Simulation summary

Crystal & Symmetry & System & Functional & Remark & Result & expt. \\
\hline
Ga$_6$PAs$_5$ & Cm & - & DFT-PBE & - & cell volume per atom 23.2 A^3/atom & - \\
TiTaNbSi3 & I4mm & - & PW91 & - & N(E) within ~0.2 eV of E$_F$ 0.633 states/eV per atom & - \\
ZrTiO4 & P-4m2 & - & MACE-MPA-0 (machine-learned potential) & - & cell volume per atom 11.1 A^3/atom & - \\
ReTaS$_4$ & P$\bar{6}$m2 & - & PBE+D3(BJ) & - & N(E) within ~0.2 eV of E$_F$ 0.729 states/eV per atom & - \\
Ag$_5$As & R32 & - & SevenNet-l3i5 (machine-learned potential) & - & heat of formation 0.06 eV atom⁻¹ & - \\
Al$_4$SbAs$_3$ & P$\bar{4}$3m & - & PET-OMat-S+D3(BJ) (machine-learned potential) & without LO-TO splitting & highest optical phonon frequency at Γ 386 cm-1 & - \\
WS2 & R3m & - & PBE+D3(BJ) & - & relative energy vs. the 2H polytype 0.48 meV per atom & - \\
Sr2MgOsO6 & Fm-3m & +6.75% shear deformation between [110] and [001] & DFT-PBEsol & - & average distance from each atom to its closest neighbor 2.084 Å; minimum first-shell coordination distance d$_{min}$ of Mg 2.016 Å; maximum distance from Mg to its first-shell neighbors 2.018 Å & - \\
Zn2HfSnO6 & R3 & at 16 GPa & DFT-PBEsol & - & theoretical E$_g$ (direct) 3.027 eV & - \\
Al$_2$NbTi & Cmmm & - & MACE-MPA-0 (machine-learned potential) & - & Hill shear modulus 61.01 GPa; E$_{VRH}$ 161.5 GPa; Poisson's ratio (Hill) 0.324; polycrystalline longitudinal sound velocity 6.907 km s⁻¹; shear sound speed (polycrystalline) 3.526 km s⁻¹; elastic Debye temperature θ$_D$ 462.2 K & - \\
Sn$_4$PbTe$_5$ & I4/mmm & +3% biaxial strain in (100), no Poisson relaxation & rSCAN & - & theoretical electronic band gap 0.31 eV & - \\
SnCuO$_2$ & P4mm & -3.6% (001) biaxial strain & DFT (LDA) & - & theoretical electronic band gap 0.00 eV & - \\
TaWSe4 & P-3m1 & - & PBE+D3(BJ) & - & cell volume per atom 20.6 A^3/atom & - \\
WSeTe & P$\bar{6}$m2 & - & SevenNet-l3i5+D3(BJ) (machine-learned potential) & - & heat of formation -0.32 eV atom⁻¹ & - \\
wurtzite BAs & P63mc & - & DFT-HSE06 & - & theoretical E$_g$ (direct) 2.919 eV & BAs (F-43m): smallest direct gap = 4.12 eV (298 K, ellipsometry) \\
NbHfN$_2$ & C2/m & atomic ordering with C2/m symmetry & DFT-PBEsol & - & theoretical electronic band gap 0.00 eV & - \\
Cd$_2$SSe & P3m1 & +3% biaxial strain in (11$\bar{2}$0), no Poisson relaxation & MACE-MPA-0 (machine-learned potential) & - & E$_{strain}$ 14.95 meV per atom; average in-plane stress (σ$_{xx}$ + σ$_{yy}$)/2 (tensile > 0) 2.659 GPa & - \\
Bi-IV & - & applied [010]–[100] shear of +1.8% & DFT-PBE & doubtful: the k-mesh, or the interpolation on it, may be too coarse & N(E) within ~0.2 eV of E$_F$ 0.555 states/eV per atom & - \\
zinc-blende BaS & - & - & vdW-DF-cx & - & cell volume per atom 42.6 A^3/atom & BaS (Fm-3m): volume = 32.58 Å³/atom (diffraction) \\
Mg$_2$AuNi & P4/mmm & -1% (110) biaxial strain & revPBE & - & N(E) within ~0.2 eV of E$_F$ 0.433 states/eV per atom; average v$_F$ 6.811 10⁵ m/s & - \\
Sr2MnCu2O5 & Cmmm & - & PBE+U & - & unit-cell parameter a 4.038 Å; unit-cell parameter b 19.97 Å; cell parameter along the c axis 3.516 Å & - \\
cubic BaSnO3 & Pm-3m & - & GW (G₀W₀@PBEsol) & - & theoretical electronic band gap 1.48 eV & band gap = 3.1 eV (perovskite) \\
AlNi & P2$_1$3 & - & SCAN & - & N(E) within ~0.2 eV of E$_F$ 0.265 states/eV per atom & - \\
HfNbSe4 & - & sheet, +0.5% uniaxial strain in its plane, at right angles to a shortest lattice vector & DFT-PBEsol & doubtful & N(E) within ~0.2 eV of E$_F$ 0.429 states/eV per atom & - \\
GeSi$_5$ & Pmma & - & DFT-PBE & doubtful & average electron effective mass 0.27 m0 & - \\
RuNi & R-3m & - & SevenNet-0 (machine-learned potential) & - & cell volume per atom 12.6 A^3/atom & - \\
RuTaC$_2$ & P$\bar{6}$ & - & DFT-r2SCAN & - & cell volume per atom 11.3 A^3/atom & - \\
HfMoN2 & P3m1 & on the lattice of TiMoN2 & DFT-PBE & - & average distance from each atom to its closest neighbor 1.942 Å; mean distance between the hafnium site and the 4 closest atoms 2.008 Å & - \\
Ti$_4$Si$_3$Ge & P2/m & - & PET-OMAD-S (machine-learned potential) & without LO-TO splitting & highest optical phonon frequency at Γ 375 cm-1 & - \\
NiPdRuSi$_6$ & I4mm & - & SevenNet-0 (machine-learned potential) & - & cell volume per atom 14.9 A^3/atom & - \\
GeF$_2$ & P2$_1$2$_1$2$_1$ & -3% (100) biaxial strain & HSE06@PBE & - & theoretical electronic band gap 5.13 eV & - \\
cubic BaF2 & Fm-3m & - & DFT (LDA) & - & cell volume per atom 18.7 A^3/atom & volume = 19.86 Å³/atom (diffraction) \\